Calculated properties

SrAu3Sn2 (P-1, triclinic), neutral tin vacancy (V_Sn) (7-fold site), 24-atom cell by DFT (PBEsol) -> mean density of states in a window of roughly ±0.4 eV centred on E_F 0.353 states/eV per atom
Li (Immm), Hf substituting for Li, 1 in 48 by OFR2 -> mean density of states in a window of roughly ±0.4 eV centred on E_F 0.515 states/eV per atom
ZrPtNi2Pd2 (Imm2, orthorhombic) by TM -> mean density of states in a window of roughly ±0.4 eV centred on E_F 0.903 states/eV per atom
Ti8CN4 (R-3m), neutral Ti vacancy (4-fold site), 26-atom cell by HSEsol -> mean density of states in a window of roughly ±0.4 eV centred on E_F 0.372 states/eV per atom
Ti2GaC MAX phase (P63/mmc, hexagonal), nitrogen dopant on a carbon site (N_C), 1 in 8 by r2SCAN meta-GGA -> mean density of states in a window of roughly ±0.4 eV centred on E_F 0.349 states/eV per atom
Ca6RhPt (Amm2), neutral Ca vacancy (site 2 of 4), 24-atom cell by HSE06 hybrid DFT -> mean density of states in a window of roughly ±0.4 eV centred on E_F 0.473 states/eV per atom
Ta3WCr8 (P3m1, trigonal) by r2SCAN meta-GGA -> mean density of states in a window of roughly ±0.4 eV centred on E_F 1.018 states/eV per atom
Ca2VIr3 (P63/mmc), Mo substituting for V, 1 in 6 by r²SCAN+SOC -> mean density of states in a window of roughly ±0.4 eV centred on E_F 0.711 states/eV per atom
Fe5Si3 (Im-3m), Mn substituting for Fe (next to 8 Fe), 20% Mn by MS-B86bl -> mean density of states in a window of roughly ±0.4 eV centred on E_F 0.339 states/eV per atom, spin polarization around the Fermi energy 94.20 %, total magnetization of the cell 3.001 Bohr magnetons, maximum site-projected spin moment 2.702 Bohr magnetons
HfNb7C6Si2 (P3m1, trigonal) by r²SCAN+SOC -> mean density of states in a window of roughly ±0.4 eV centred on E_F 0.390 states/eV per atom
HfZrIr6 (P4/mmm, tetragonal), tungsten dopant on a zirconium site (W_Zr), 1 in 4 by r2SCAN meta-GGA -> mean density of states in a window of roughly ±0.4 eV centred on E_F 0.602 states/eV per atom
Cu6MoO8 (Pm-3), N substituting for O, 1 in 16 by r2SCAN meta-GGA (remark: doubtful: the cells may be in different spin or electronic states, so their differences needn't come from the stated change) -> mean density of states in a window of roughly ±0.4 eV centred on E_F 0.254 states/eV per atom, spin polarization around the Fermi energy -8.30 %, total magnetization of the cell 6.999 Bohr magnetons
UCoAl (P-62m, hexagonal), gallium dopant on an aluminum site (Ga_Al), 1 in 9 by r2SCAN meta-GGA (remark: doubtful) -> mean density of states in a window of roughly ±0.4 eV centred on E_F 0.988 states/eV per atom, spin polarization around the Fermi energy 37.40 %, total magnetization of the cell 15.03 Bohr magnetons, maximum site-projected spin moment 1.809 Bohr magnetons
cubic perovskite BaMoO3 (Pm-3m, cubic) by r2SCAN meta-GGA -> mean density of states in a window of roughly ±0.4 eV centred on E_F 0.406 states/eV per atom
Mo4Mn5CrFe2 (C2/m, monoclinic) by MGGAC (remark: doubtful: the average over energy may be far from the value at the Fermi level itself, and can even change the other way) -> mean density of states in a window of roughly ±0.4 eV centred on E_F 1.180 states/eV per atom
Mg2ZrPt9 (P4/mmm, tetragonal) by r²SCAN+SOC -> mean density of states in a window of roughly ±0.4 eV centred on E_F 0.670 states/eV per atom
Ti5NbC3N3 (P3m1, trigonal), neutral titanium vacancy (V_Ti) (site 4 of 5), 48-atom cell by r2SCAN meta-GGA -> mean density of states in a window of roughly ±0.4 eV centred on E_F 0.305 states/eV per atom
Y6RhIn2 (P-62m), neutral In interstitial, 27-atom cell by r²SCAN+SOC -> mean density of states in a window of roughly ±0.4 eV centred on E_F 1.014 states/eV per atom
CaMg2Co9 (R-3m), neutral Mg-on-Co antisite (site 2 of 3), 36-atom cell by DFT (PBEsol) -> mean density of states in a window of roughly ±0.4 eV centred on E_F 1.149 states/eV per atom, spin polarization around the Fermi energy -62.02 %, total magnetization of the cell 36.75 Bohr magnetons, maximum site-projected spin moment 1.637 Bohr magnetons
iron(II,III) sulfide (P63/m, hexagonal) by r2SCAN meta-GGA -> mean density of states in a window of roughly ±0.4 eV centred on E_F 0.884 states/eV per atom, spin polarization around the Fermi energy -1.64 %, maximum site-projected spin moment 3.223 Bohr magnetons; vs measured: Fe3S4 (Fd-3m): ordered moment 3 μB (for Fe, 10 K, neutron powder diffraction)
infinite-layer SrCuO2, magnesium dopant on a strontium site (Mg_Sr), 1 in 8 by PBEsol+U -> mean density of states in a window of roughly ±0.4 eV centred on E_F 0.210 states/eV per atom
Ba3NbFe2O9 (P-3m1), neutral Ba vacancy (site 1 of 2), 30-atom cell by r2SCAN meta-GGA (remark: doubtful: the average over energy may be far from the value at the Fermi level itself, and can even change the other way) -> mean density of states in a window of roughly ±0.4 eV centred on E_F 0.204 states/eV per atom, spin polarization around the Fermi energy 14.89 %
CsRb2OsO4 (I-4m2), Ir substituting for Os, 1 in 4 by DFT (PBEsol) (remark: doubtful: two programs disagree under PBEsol) -> mean density of states in a window of roughly ±0.4 eV centred on E_F 0.438 states/eV per atom, spin polarization around the Fermi energy 49.67 %, total magnetization of the cell 5 Bohr magnetons, maximum site-projected spin moment 0.947 Bohr magnetons
Ir3Zn (I4/mmm, tetragonal), cadmium dopant on a zinc site (Cd_Zn), 1 in 8 by DFT (PBEsol) -> mean density of states in a window of roughly ±0.4 eV centred on E_F 0.638 states/eV per atom
SnGe (P-1, triclinic), neutral germanium vacancy (V_Ge) (site 3 of 3), 24-atom cell by r2SCAN meta-GGA -> mean density of states in a window of roughly ±0.4 eV centred on E_F 0.185 states/eV per atom
In3Au6Bi2Sb (Cm, monoclinic) by DFT (PBEsol) (remark: doubtful) -> mean density of states in a window of roughly ±0.4 eV centred on E_F 0.368 states/eV per atom
Ni2AuAgSn4 (C2/m, monoclinic) by HSE06 hybrid DFT -> mean density of states in a window of roughly ±0.4 eV centred on E_F 0.321 states/eV per atom
ScCoAl5 (P4/mmm, tetragonal), manganese dopant on a cobalt site (Mn_Co), 1 in 4 by DFT-LDA -> mean density of states in a window of roughly ±0.4 eV centred on E_F 0.396 states/eV per atom
ScRu2RhGa4 (R-3m, rhombohedral), indium dopant on a gallium site (In_Ga) (next to 6 Ga, 1 Rh, 4 Ru and 3 Sc), 1 in 16 by DFT (PBEsol) -> mean density of states in a window of roughly ±0.4 eV centred on E_F 0.375 states/eV per atom
SrMgCu2Ga2 (C2/m, monoclinic), zinc dopant on a magnesium site (Zn_Mg), 1 in 4 by DFT (PBEsol) -> mean density of states in a window of roughly ±0.4 eV centred on E_F 0.393 states/eV per atom
Pd2ZnSi2 (C2/m) by rev-vdW-DF2 -> mean density of states in a window of roughly ±0.4 eV centred on E_F 0.306 states/eV per atom
K3ScTa2O9 (P-3m1), neutral Ta vacancy, 30-atom cell by r2SCAN meta-GGA -> mean density of states in a window of roughly ±0.4 eV centred on E_F 0.519 states/eV per atom